Task: estimate the r²SCAN result for Cu2SnSiP4 [C2].
Answer: volume per atom 19.3 Å3/atom

Q: What does PET-OMAD-S (machine-learned potential) give for Y3Rh2AuIn3 [P-62m, no. 189]?
A: The volume per atom is 21.1 Å3/atom.

Task: estimate the rVV10 result for CF2OS [P2_1/c, no. 14] (-0.75% equibiaxial strain in (010)).
Answer: volume per atom 15.0 Å3/atom

Task: estimate the HSE06 result for NaInBiH [P6_3mc, no. 186].
Answer: volume per atom 26.3 Å3/atom

Q: What does PET-MAD-S 1.6 (machine-learned potential) give for MgAgInTe3 [Cm, no. 8]?
A: The volume per atom is 33.9 Å3/atom.

Q: What does GGA-PBEsol give for KDyO2 [R-3m]?
A: The volume per atom is 15.8 Å3/atom.

Q: What does optB88-vdW give for CsNbN2 [Fd-3m, no. 227]?
A: The volume per atom is 22.3 Å3/atom.

Q: What does GGA-PBEsol give for Ag2CdSnSe3Te [Cm, no. 8]?
A: The volume per atom is 28.5 Å3/atom.

Q: What does MACE-MPA-0 (machine-learned potential) give for FeCo5Li2 [I4/mmm, no. 139]?
A: The volume per atom is 11.6 Å3/atom.

Task: estimate the r²SCAN result for Pb2FeTaO6 [P4/mmm] (-3.6% biaxial strain in the (110) plane) (remark: not the ground state).
Answer: volume per atom 12.3 Å3/atom

Q: What does rVV10 give for TaMo2WTe8 [Imm2, no. 44]?
A: The volume per atom is 27.2 Å3/atom.

Task: estimate the HSE06 result for Ti5Cd3 [Cmmm, no. 65].
Answer: volume per atom 18.1 Å3/atom

Task: estimate the r²SCAN result for RbBeP [P6_3/mmc, no. 194].
Answer: volume per atom 22.4 Å3/atom

Task: estimate the rev-vdW-DF2 result for C3BrN [P2_1/m, no. 11] (pressure: 3 GPa).
Answer: volume per atom 15.4 Å3/atom

Q: What does LDA give for MgBeSi2As4 [I-4, no. 82] (-1% equibiaxial strain in (001))?
A: The volume per atom is 20.4 Å3/atom.

Task: estimate the r²SCAN result for Sc4Sb2PS [P4/mmm, no. 123].
Answer: volume per atom 22.0 Å3/atom

Task: estimate the MEAM (force field) result for hcp elemental iron.
Answer: volume per atom 11.8 Å3/atom
When Fe (Im-3m) is measured, the volume is 11.64 Å³/atom (10 K, diffraction).

Q: What does HSE06+D3 give for carbonyl sulphide [R3m, no. 160] (pressure: 4.5 GPa)?
A: The volume per atom is 16.4 Å3/atom.

Task: estimate the r²SCAN result for AgAlPbS4 [C2].
Answer: volume per atom 24.6 Å3/atom

Task: estimate the GGA-PBEsol result for PbGe2Si5 [Pmm2] (at 6 GPa).
Answer: volume per atom 21.1 Å3/atom

Q: What does GGA-PBEsol give for LaAlO [P4/nmm, no. 129] (+1% equibiaxial strain in (001))?
A: The volume per atom is 22.2 Å3/atom.

Q: What does GGA-PBEsol give for wurtzite HgTe [P63mc]?
A: The volume per atom is 34.6 Å3/atom.
As measured, HgTe (F-43m) has a volume of 33.50 Å³/atom (diffraction).

Task: estimate the r²SCAN result for Sr6TaO8 [Fm-3m, no. 225].
Answer: volume per atom 17.7 Å3/atom

Q: What does r²SCAN give for LuTi3C3 [Cc, no. 9]?
A: The volume per atom is 12.7 Å3/atom.

Q: What does revPBE0 give for Rb2AgP [Cmcm, no. 63]?
A: The volume per atom is 33.1 Å3/atom.

Task: estimate the HSE06 result for Be3HgS4 [P-43m, no. 215].
Answer: volume per atom 16.9 Å3/atom

Task: estimate the HSE06 result for LiH2OCl [Pmma, no. 51].
Answer: volume per atom 11.3 Å3/atom
As measured, LiH2OCl (Cmcm) has a volume of 11.10 Å³/atom (diffraction).

Q: What does MACE-MPA-0 (machine-learned potential) give for MoAu4 [I4/m]?
A: The volume per atom is 17.4 Å3/atom.

Q: What does r²SCAN give for Mg2Pb5S5Se2 [Cm, no. 8]?
A: The volume per atom is 24.9 Å3/atom.

Task: estimate the PET-OMat-S (machine-learned potential) result for fct CoPt (-2.25% equibiaxial strain in (001)).
Answer: volume per atom 12.9 Å3/atom
Experimentally, unstrained CoPt (P4/mmm) has a volume of 13.34 Å³/atom (diffraction).

Task: estimate the BLYP result for B5PBi2Sb2 [Imm2, no. 44].
Answer: volume per atom 19.2 Å3/atom

Task: estimate the GFN1-xTB (tight binding) result for carborundum [P-4m2, no. 115].
Answer: volume per atom 11.3 Å3/atom
In the lab, SiC (R3m) shows a volume of 10.36 Å³/atom (diffraction).